- TlSe-type TlInS2 (I4/mcm): r²SCAN density 6.090 g/cm³, mean distance to the nearest neighbour 2.711 Å, lattice constant a 7.900 Å, lattice constant c 6.699 Å, mean distance from the S site to its 2 nearest neighbours 2.499 Å
- Na2HgI4 (P-42m), in the Ag2HgI4 lattice: r2SCANh theoretical smallest direct gap 2.758 eV
- IrCuAl2 (P4/mmm), in the NiCuAl2 lattice: WC density of states within about 0.2 eV of the Fermi level 0.245 states/eV per atom, mean Fermi velocity 7.613 10⁵ m/s
- w-indium mononitride: HSE06 theoretical smallest direct gap 0.728 eV; vs measured: band gap = 0.7 eV (photoluminescence)
- Al3PN2 (I-4m2): PET-OMAD-S (machine-learned potential) elastic constant C44 93.90 GPa, Poisson's ratio (Hill average) 0.295, Vickers hardness (empirical estimate) 10.29 GPa, longitudinal speed of sound in a polycrystal 8.944 km/s, transverse speed of sound in a polycrystal 4.821 km/s, elastic Debye temperature 677.9 K
- TiMo2 (P-3m1): EAM (force field) (remark: without LO-TO splitting) highest zone-center phonon frequency 279 cm-1
- L12 TiPd3 (Pm-3m): PW91 (remark: doubtful) density of states within about 0.2 eV of the Fermi level 0.372 states/eV per atom
- rock-salt calcium monosulfide (Fm-3m): PET-OMAD-S (machine-learned potential) volume 22.3 Å³/atom; vs measured: volume = 23.03 Å³/atom (diffraction)
- epsilon-tantalum(III) nitride (P-62m), external pressure of 6 GPa: r²SCAN volume 11.2 Å³/atom; vs measured: TaN (P-62m) at ambient pressure: volume = 11.34 Å³/atom (diffraction)
- tetragonal diplatinum silicide, shear strain of +3.38% between the [100] and [001] directions: PBEsol mean distance to the nearest neighbour 2.430 Å, shortest distance from Pt to its first shell of neighbours 2.430 Å, longest distance from Pt to its first shell of neighbours 2.972 Å
- AgCuAl (F-43m): PBEsol lowest optical phonon at the zone centre (negative if imaginary) 174.1 cm⁻¹, electrons' mean free path at 300 K 12.30 nm
- cubic zirconium(III) nitride, external pressure of 16 GPa: PBEsol density of states within about 0.2 eV of the Fermi level 0.306 states/eV per atom, mean Fermi velocity 10.85 10⁵ m/s, Drude plasma energy (mean over directions) 9.282 eV, resistivity times mean free path, ρλ (mean over directions) 6.346 10⁻¹⁶ Ω m²; vs measured: ZrN (Fm-3m): plasma energy = 7.35 eV (film, 295 K, Drude-Lorentz fit to published optical spectra)
- delafossite copper aluminum dioxide (R-3m): PBEsol+D3 volume 9.8 Å³/atom; vs measured: volume = 10.04 Å³/atom (diffraction)
- CsCl-type MgPd, under biaxial strain of +2% in the (001) plane, other dimensions fixed: PBEsol density of states within about 0.2 eV of the Fermi level 0.421 states/eV per atom, Drude plasma energy (mean over directions) 7.497 eV, Drude plasma energy (in the basal plane) 7.751 eV, Drude plasma energy (along c) 6.961 eV, resistivity times mean free path, ρλ (mean over directions) 8.248 10⁻¹⁶ Ω m², resistivity times mean free path, ρλ (in the basal plane) 8.037 10⁻¹⁶ Ω m²
- NiAs-type SnCu (P6_3/mmc), external pressure of 2 GPa: PBEsol (remark: without LO-TO splitting) highest zone-center phonon frequency 248 cm-1
- HfSiC2 (P3m1): rSCAN lowest optical phonon at the zone centre (negative if imaginary) 173.2 cm⁻¹
- B2 ruthenium monoaluminide, -3% isotropic strain within the (001) plane: PBEsol phonon-limited resistivity at 300 K 6.3 μΩ cm; vs measured: unstrained RuAl (Pm-3m): resistivity = 14.3 μΩ cm (polycrystal, 300 K, van der Pauw)
- Hf3TiN4 (P4/mmm): PBEsol density of states within about 0.2 eV of the Fermi level 0.344 states/eV per atom, shear modulus (Hill average) 173.6 GPa, Young's modulus (Hill average) 433.0 GPa, elastic constant C11 514.8 GPa, elastic constant C12 233.0 GPa, elastic constant C13 113.7 GPa
- ZrNbC2 (Pmmn), 2 + 2 superlattice: MACE-MPA-0 (machine-learned potential) volume 12.2 Å³/atom
- B2NP (P-4m2): PBE mean electron effective mass 0.27 m_e
- TiIrAl (I4mm): PBE volume 15.1 Å³/atom
- PbF2 (Fm-3m): PBEsol lattice constant a 5.892 Å, density 7.963 g/cm³, mean distance to the nearest neighbour 2.551 Å, shortest distance from F to its first shell of neighbours 2.551 Å, longest distance from F to its first shell of neighbours 2.551 Å; vs measured: a = 5.94 Å (diffraction), density = 7.79 g/cm³ (fluorite, 300 K, X-ray density)
- Cu3Pt (Fm-3m): PBE density of states within about 0.2 eV of the Fermi level 0.324 states/eV per atom, mean Fermi velocity 7.445 10⁵ m/s
- B2 nickel monoaluminide: MEAM (force field) volume 11.9 Å³/atom; vs measured: volume = 11.96 Å³/atom (diffraction)
- CoCuAl3 (P3m1): PBEsol volume 13.8 Å³/atom
- ZnAl (Fd-3m): PET-OMat-S (machine-learned potential) (remark: without LO-TO splitting) highest zone-center phonon frequency 202 cm-1
- strontium nitride bromide (R-3m): PET-OMAD-S (machine-learned potential) volume 23.7 Å³/atom; vs measured: volume = 24.37 Å³/atom (diffraction)
- NaAlSi (P4/nmm), external pressure of 2 GPa: WC theoretical band gap 0.00 eV; vs measured: NaAlSi (P4/nmm) at ambient pressure: band gap = 0 eV (a metal, no gap)
- SrIr2 (Fd-3m): PBEsol density of states within about 0.2 eV of the Fermi level 1.018 states/eV per atom, Drude plasma energy (mean over directions) 3.365 eV, resistivity times mean free path, ρλ (mean over directions) 13.36 10⁻¹⁶ Ω m²
- calcium dicarbide (I4/mmm), +1.6% isotropic strain within the (100) plane: HSE06@PBE theoretical band gap 2.46 eV
- HfTiC (Cmmm): PET-MAD-S 1.6 (machine-learned potential) formation energy -0.77 eV/atom
- BaMg3S4 (Pm-3m): PBEsol density 3.165 g/cm³, mean distance to the nearest neighbour 2.811 Å, lattice constant a 5.621 Å, mean distance from Mg to its 6 nearest neighbours 2.811 Å, mean distance from Ba to its 6 nearest neighbours 2.811 Å